DFT-r2SCAN predicts that ReSTe (Pm) has a computed band gap of 0.0 eV.
LDA (VWN) gives silicon disulfide (P6₃/mmc) a computed band gap of 0.0 eV.
DFT-HSE06 predicts that a 2D sheet of ordered GeS₀.₅Se₀.₅ (biaxial in-plane strain ε = +0.5%) has a computed band gap of 1.6 eV.
HSE06@PBE predicts that HfSn₃O₈ (P-4m2) has a computed band gap of 2.5 eV.
mBJ predicts that ordered In₀.₅Al₀.₅N (P3m1) has a computed band gap of 1.8 eV. In experiments on In0.5Al0.5N (alloy, wurtzite, P63mc), the optical gap is 2.56 eV (film, sputtered on sapphire, degenerate n-type 10^20-10^21 cm-3, Burstein-Moss shifted).
DFT (LDA) predicts that Ge₃C (P3m1) has a computed band gap of 0.0 eV.
r²SCAN+SOC predicts that KLaNb2O6 (P4/mmm) (+3.6% shear strain between [001] and [100]) has a computed band gap of 0.0 eV.
optB88-vdW predicts that Ge3S4Se2 (P-3m1) (on the lattice of Sn3S4Se2) has a computed band gap of 0.0 eV.
LAK gives BaSrHf2O6 (P4/mmm) a computed band gap of 4.4 eV.
DFT-HSE06 gives TiO2 (P3221) (on the lattice of GeO2) a computed band gap of 5.2 eV. In experiments on unstrained TiO2 (phase not stated), the band gap is 3.1 eV (approximate).
HSE06@PBE predicts that ordered Ge₁.₅Si₁.₅N₄ (R-3m) (+2.4% [0001] uniaxial strain) has a computed band gap of 3.6 eV.
HSE06@PBE predicts that 1T-SnSe2 (P-3m1) (-3% uniaxial strain along [1-100]) has a computed band gap of 0.8 eV. As measured, unstrained SnSe2 (P-3m1) has a band gap of 1.2 eV (300 K, optical absorption).
DFT-HSE06 gives a sheet of MoS2 (+0.5% uniaxial strain in its plane, at right angles to a shortest lattice vector) a computed band gap of 2.1 eV.
DFT-PBE gives a sheet of CrPS4 (-1% biaxial strain in its plane) a computed band gap of 0.8 eV.
DFT-PBE gives Cr2HfCN2 (I4/mmm) (+4.5% shear strain between [110] and [001]) (remark: not the ground state) a computed band gap of 0.0 eV.
DFT-PBEsol gives a 2D sheet of zirconium ditelluride (biaxial in-plane strain ε = +1.5%) a computed band gap of 0.0 eV.